{"formula": "Zr-Ag-Au-In compound Zr8AgAuIn2", "sg": "C2/m", "xc": "r²SCAN", "lowest zone-center optical phonon frequency (negative if imaginary) [cm^-1]": 64.80}
{"formula": "Ga2AlBN4", "sg": "P-42m", "xc": "PBEsol", "hole eff. mass (directional harmonic avg.) [m₀]": 0.613, "GH [GPa]": 140.7, "VRH Young's modulus [GPa]": 349.7, "elastic stiffness coefficient c11 [GPa]": 357.0, "elastic stiffness coefficient c12 [GPa]": 160.5}
{"formula": "TiGe (titanium germanide)", "sg": "P21/m", "xc": "HSE12s", "theoretical bandgap [eV]": 0.00}
{"formula": "Ag2ZnSiS4", "sg": "Pc", "case": "under biaxial strain of +1.5% in the (010) plane", "xc": "r²SCAN", "lowest zone-center optical phonon frequency (negative if imaginary) [cm^-1]": 32.47, "orientationally averaged electronic relative permittivity εr,∞": 5.786, "isotropically averaged refractive index n(λ → ∞)": 2.405}
{"formula": "magnesium metastannate", "sg": "Cmcm", "xc": "r²SCAN", "V/N [A^3/atom]": 10.8}
{"formula": "Cu2CoCrO4 (copper cobalt chromium oxide)", "sg": "C2/m", "case": "under biaxial strain of -2.4% in the (001) plane", "xc": "HSE06", "largest on-site spin moment [μ_B]": 2.794}
{"formula": "FeTaF6 (iron tantalum fluoride)", "sg": "Fm-3m", "xc": "PET-OMat-S (machine-learned potential)", "lowest zone-center optical phonon frequency (negative if imaginary) [cm^-1]": 51.23}
{"formula": "CuHfN2 (copper hafnium nitride)", "sg": "P3m1", "xc": "HSE06", "enthalpy of formation [eV per atom]": -0.50}
{"formula": "Ti2MoCu", "sg": "Fm-3m", "xc": "SCAN", "mean density of states in a window of roughly ±0.2 eV centred on EF [states/eV per atom]": 0.760, "mean carrier speed at the Fermi energy [10⁵ m/s]": 3.708}
{"formula": "BaGaAlTe4 (barium gallium aluminum telluride)", "sg": "P4/nbm", "xc": "PBEsol", "V/N [A^3/atom]": 33.7}
{"formula": "rutile vanadium(IV) oxide", "xc": "vdW-DF-cx", "mean density of states in a window of roughly ±0.2 eV centred on EF [states/eV per atom]": 0.504, "spin polarization near EF [%]": 87.85, "largest on-site spin moment [μ_B]": 0.979}
{"formula": "Nb2AuC", "sg": "R-3m", "case": "+1% biaxial strain in the (10-10) plane", "xc": "LDA", "mean density of states in a window of roughly ±0.2 eV centred on EF [states/eV per atom]": 0.478, "mean carrier speed at the Fermi energy [10⁵ m/s]": 4.906, "energy difference ΔE with respect to the unstrained lattice [meV/atom]": 3.291, "mean in-plane stress σ∥ (positive = tensile) [GPa]": 3.746}
{"formula": "8H-SiC", "sg": "P63mc", "case": "-1.5% uniaxial strain along [1-100]", "experimental value": "unstrained SiC (8-layer polytype, P63mc): volume = 10.34 Å³/atom (diffraction)", "xc": "r²SCAN", "V/N [A^3/atom]": 10.2}
{"formula": "LaGaSe2 (lanthanum gallium selenide)", "sg": "P21", "xc": "TASK", "electron effective mass m* [m₀]": 0.39}
{"formula": "Ag-Al compound Ag5Al3", "sg": "P4/mmm", "xc": "HSE06", "theoretical bandgap [eV]": 0.00}
{"formula": "NaGaSe2S", "sg": "Cm", "xc": "PBEsol", "remark": "doubtful: it relaxed to a cell whose proportions differ from the given one's by over 8%; without LO-TO splitting", "maximum zone-center phonon frequency (no LO-TO splitting) [cm^-1]": 332}
{"formula": "barium tin tetrafluoride", "sg": "Amm2", "case": "lattice parameters set to BaGeF4 values", "xc": "HSE06", "theoretical bandgap [eV]": 3.96}
{"formula": "La2TeS", "sg": "P63/mmc", "xc": "r²SCAN", "remark": "doubtful", "electrical resistivity at 300 K [micro-ohm cm]": 47.3}
{"formula": "Ta-Ru compound Ta3Ru", "sg": "Fm-3m", "xc": "PBEsol", "electrical resistivity at 300 K [micro-ohm cm]": 8.6}
{"formula": "La-Pd-Cu-Zn compound La2PdCuZn4", "sg": "Amm2", "xc": "PBEsol", "incompressibility [GPa]": 81}
{"formula": "Zr2SnPtSe8 (zirconium tin platinum selenide)", "sg": "P3m1", "case": "+3% biaxial strain parallel to (0001), zero out-of-plane strain", "xc": "r2SCAN+D3(BJ)", "theoretical bandgap [eV]": 0.27}
{"formula": "Fr3CsPt2H4 (francium cesium platinum hydride)", "sg": "Amm2", "xc": "BEEF-vdW", "V/N [A^3/atom]": 29.6}
{"formula": "Cs4AuCuAs2 (cesium gold copper arsenide)", "sg": "C2/m", "case": "P = 6 GPa", "xc": "r²SCAN", "theoretical bandgap [eV]": 0.78}
{"formula": "Ag2TlBiI4Br2", "sg": "P1", "xc": "MACE-MPA-0+D3(BJ) (machine-learned potential)", "enthalpy of formation [eV per atom]": -0.71}
{"formula": "CaSnTe2 (calcium tin telluride)", "sg": "P4/mmm", "case": "under biaxial strain of -1.5% in the (001) plane", "xc": "LDA", "energy difference ΔE with respect to the unstrained lattice [meV/atom]": 6.054, "mean in-plane stress σ∥ (positive = tensile) [GPa]": -2.180}
{"formula": "Sc-Au-Ag compound ScAuAg", "sg": "I4mm", "case": "+1% [110] uniaxial strain", "xc": "HSE12s", "mean density of states in a window of roughly ±0.2 eV centred on EF [states/eV per atom]": 0.294, "mean carrier speed at the Fermi energy [10⁵ m/s]": 6.638, "energy difference ΔE with respect to the unstrained lattice [meV/atom]": 1.136, "uniaxial stress σ (positive in tension) [GPa]": 1.882}
{"formula": "ZnBr3", "sg": "C2", "xc": "WC", "remark": "doubtful", "electron effective mass m* [m₀]": 1.47}
{"formula": "Ga4Se3STe2", "sg": "Cm", "xc": "HSE06", "remark": "doubtful: it includes the strain energy of another functional's geometry", "mixing energy relative to Ga2Se2Te and Ga2S2Te in the I41md structure [meV/atom]": 0.670}
{"formula": "K2SnH6 (potassium tin hydride)", "sg": "Fm-3m", "xc": "PBEsol", "V/N [A^3/atom]": 14.6}
{"formula": "CdPb2S3 (cadmium lead sulfide)", "sg": "Immm", "xc": "MACE-MPA-0 (machine-learned potential)", "V/N [A^3/atom]": 25.0}
{"formula": "Cu2O", "sg": "Pn-3m", "case": "+2% biaxial strain in the (110) plane", "experimental value": "unstrained Cu2O (Pn-3m): band gap = 2.1 eV (298 K)", "xc": "r²SCAN", "theoretical min. direct gap [eV]": 0.701}
{"formula": "2H-BaNiO3", "sg": "P63/mmc", "case": "-3% uniaxial strain along [0001], other dimensions held", "xc": "HSE06", "lowest zone-center optical phonon frequency (negative if imaginary) [cm^-1]": 51.51}